First-principles data

| Compound | Space group | System | Theory | Cell volume per atom [Å³/atom] | lab value |
|---|---|---|---|---|---|
| Al₇C₃N₃ | P6₃mc, no. 186 | - | r²SCAN | 11.0 | volume = 10.99 Å³/atom (diffraction) |
| YRhSb | F-43m | no spin | r²SCAN | 23.1 | - |
| Nb2Ni3Ga | P63/mmc | - | r²SCAN | 13.3 | - |
| HfCaN₂ | I4₁/amd, no. 141 | - | r²SCAN | 12.9 | - |
| Sn₅Ag₆Dy₃ | Immm, no. 71 | - | r2SCAN+rVV10 | 21.9 | - |
| GaRh₅Ti₂ | Pbam, no. 55 | - | r²SCAN | 14.0 | - |
| ordered MgTe₀.₂₅Se₀.₇₅ | R3̄m, no. 166 | - | r2SCAN+rVV10 | 21.7 | - |
| titanium tritelluride | P2₁/m, no. 11 | - | rev-vdW-DF2 | 26.9 | - |
| D019 InTi₃ | P6₃/mmc, no. 194 | - | r2SCAN+rVV10 | 17.8 | - |
| Mo₅Tl₄O₁₇ | P1̄, no. 2 | - | r²SCAN | 16.4 | volume = 16.20 Å³/atom (diffraction) |
| Zn₁₅SrO₁₆ | Cm, no. 8 | - | B3LYP | 12.7 | - |
| CaPd4P2 | P42/mnm | - | r²SCAN | 16.0 | - |
| TaTi₅N₆ | C2/m, no. 12 | - | r²SCAN | 9.7 | - |
| Sc₃BiS₆ | P2₁/m, no. 11 | - | r²SCAN | 21.0 | - |
| Sn₄CaTe₅ | R3̄m, no. 166 | - | r2SCAN+rVV10 | 32.0 | - |
| CaB₂C₆ | Fmm2, no. 42 | - | r2SCAN+rVV10 | 11.3 | - |
| NiCo₂ | Pnma, no. 62 | - | r²SCAN | 10.6 | - |
| Mg2Fe2ZrTi(PO4)6 | R3 | - | r2SCAN+U | 12.3 | - |
| Pt₃Nb | Pmmn, no. 59 | - | PBEsol | 15.4 | Pt3Nb (P21/m): volume = 15.35 Å³/atom (diffraction) |
| CoNa₄O₃ | Cc, no. 9 | - | r2SCAN+rVV10 | 14.2 | volume = 14.67 Å³/atom (diffraction) |
| HgSnS3 | P21/m | - | HSE06+D3 | 22.7 | - |
| Fe₃Y | R3̄m, no. 166 | - | r²SCAN | 15.8 | - |
| Ni₂YGe₂ | I4/mmm, no. 139 | - | r²SCAN | 15.9 | - |
| Sr14Sn3As12 | R3 | - | r²SCAN | 29.8 | - |
| Bi₂TcY₆ | P6̄2m, no. 189 | - | r²SCAN | 28.5 | - |
| InSrP | Pnma, no. 62 | - | r²SCAN | 27.7 | - |
| La12Ni6Cd | Im-3 | - | r²SCAN | 28.0 | - |
| SnRa₄SiS₈ | Pmc2₁, no. 26 | - | r2SCAN+rVV10 | 28.9 | - |
| TaK₃Se₄ | Pnma, no. 62 | - | r2SCAN+rVV10 | 31.9 | - |
| GaAgTi₄C₂ | P6₃/mmc, no. 194 | - | r²SCAN | 13.9 | - |
| MgInGaTe4 | I-4 | - | r2SCAN+rVV10 | 33.4 | - |
| Nb4CuSi | P4/mcc | - | PBEsol | 15.8 | - |